Computed values

Task: estimate the DFT (LDA) result for MgCr2O4 [I41/amd] (+3% biaxial strain in the (001) plane).
Answer: calculated VBM–CBM gap 1.19 eV
Measurements on MgCr2O4 (Fd-3m) find an optical gap of 1.95 eV (nanostructure, diffuse reflectance).

Task: estimate the PBE0@PBE result for vacancy-ordered double perovskite rubidium hexabromostannate.
Answer: calculated VBM–CBM gap 2.98 eV

Task: estimate the SevenNet-l3i5 (machine-learned potential) result for intermetallic TiMnGa2 [#65].
Answer: shear modulus (VRH average) 40.43 GPa, Hill-averaged Young's modulus 106.8 GPa, ν_H 0.320, longitudinal wave velocity of the polycrystalline aggregate 4.680 km s⁻¹, polycrystalline transverse sound velocity 2.406 km s⁻¹ and Debye temperature Θ_D from the average sound velocity 329.7 K

Task: estimate the DFT-PBE result for ZrTaSi2 [Pmc21] (remark: doubtful: it includes the strain energy of another functional's geometry).
Answer: E_form -0.67 eV per atom

Q: What does PET-OMat-S (machine-learned potential) give for Ca3Ga8 [Immm]?
A: The E_form is -0.43 eV per atom.

Task: estimate the DFT-PBEsol result for ordered Mg0.5Zn0.5Cu3 [#123] (under biaxial strain of -1.6% in the (110) plane).
Answer: mean atomic volume 12.1 A^3/atom

Q: What does DFT-PBEsol give for titanium germanide (TiGe) [#216] (remark: without LO-TO splitting)?
A: The maximum zone-center phonon frequency (no LO-TO splitting) is 253 cm-1.

Task: estimate the DFT-PBE result for Mg4SSeTe2 [Pm] (at 0.5 GPa) (remark: doubtful).
Answer: directionally averaged hole effective mass (harmonic mean) 0.485 m_e